Ra2BaI6 (I4/mmm) by r2SCAN+rVV10 → atomic volume 48.7 Å3/atom
AlMo4VB2 (I4/mcm) by DFT-r2SCAN → atomic volume 12.5 Å3/atom
Mn3Se2S (P-62m) by r2SCAN+rVV10 → atomic volume 18.5 Å3/atom
elpasolite-type AlNaCs2F6 by DFT-PBE → atomic volume 16.8 Å3/atom; vs experimental value: AlNaCs2F6 (R-3m): volume = 16.42 Å³/atom (diffraction)
CaSr3Sb2O9 (P-3m1) by r2SCANh → atomic volume 13.7 Å3/atom
TaCsB2O6 (Pmn21) by DFT-PBE → atomic volume 15.1 Å3/atom; vs experimental value: volume = 14.41 Å³/atom (diffraction)
AlBeOs2V4 (Pm) by DFT-r2SCAN → atomic volume 12.8 Å3/atom
PtLa4O5 (P-3m1) by DFT-PBE → atomic volume 18.4 Å3/atom
Al4Ni2Co (P4/mmm) by DFT-r2SCAN → atomic volume 13.1 Å3/atom
Ti3SbH3 (Pm-3n) by DFT-r2SCAN → atomic volume 10.9 Å3/atom
InCd2CuSe4 (I-42m) by r2SCAN+rVV10 → atomic volume 26.2 Å3/atom
Cu3CaO4 (Pm-3n) by DFT-r2SCAN → atomic volume 10.7 Å3/atom
As2Te3 (P21/c) by r2SCAN+rVV10 → atomic volume 30.9 Å3/atom; vs experimental value: As2Te3 (C2/m): volume = 28.35 Å³/atom (300 K, diffraction)
ScAgSe2 (R-3m) by DFT-r2SCAN → atomic volume 22.9 Å3/atom
TcCs2I5 (P4/mmm) by r2SCAN+rVV10 → atomic volume 46.8 Å3/atom
Rb2Ba2V3F12 (R-3m) by r2SCAN+U → atomic volume 14.8 Å3/atom
AcPrN2 (P63mc) by DFT-r2SCAN → atomic volume 23.2 Å3/atom
K3Ag3As2 (R-3m) by r2SCAN+rVV10 → atomic volume 26.9 Å3/atom; vs experimental value: volume = 27.64 Å³/atom (diffraction)
ThMnI6 (R-3) by r2SCAN+rVV10 → atomic volume 39.6 Å3/atom
Be5Fe (F-43m), spin polarization neglected by DFT-r2SCAN → atomic volume 8.1 Å3/atom
Al2YCeO6 (Pmc21) by DFT-PBE → atomic volume 10.8 Å3/atom
FeMnBa2O5 (Cc) by DFT-r2SCAN → atomic volume 14.2 Å3/atom
Ti2Cu5I13 (P1) by r2SCAN+rVV10 → atomic volume 31.5 Å3/atom
MnHF (Pmn21) by DFT-r2SCAN → atomic volume 11.1 Å3/atom
ErCl3 (C2/m) by DFT-r2SCAN → atomic volume 31.1 Å3/atom
CsCuF4 (P-62m) by DFT-r2SCAN → atomic volume 16.6 Å3/atom
In2NiSr (Cmcm) by DFT-r2SCAN → atomic volume 23.5 Å3/atom
RhNb2 (I4/mcm) by DFT-PBE → atomic volume 17.3 Å3/atom
WKF6 (Imm2) by r2SCAN+U → atomic volume 17.2 Å3/atom
HfCaO3 (Cmcm) by DFT-r2SCAN → atomic volume 12.4 Å3/atom
SrCo2H6 (Pmma) by DFT-r2SCAN → atomic volume 9.0 Å3/atom
Na2S (P63/mmc) by r2SCAN+rVV10 → atomic volume 19.8 Å3/atom; vs experimental value: Na2S (Fm-3m): volume = 23.39 Å³/atom (diffraction)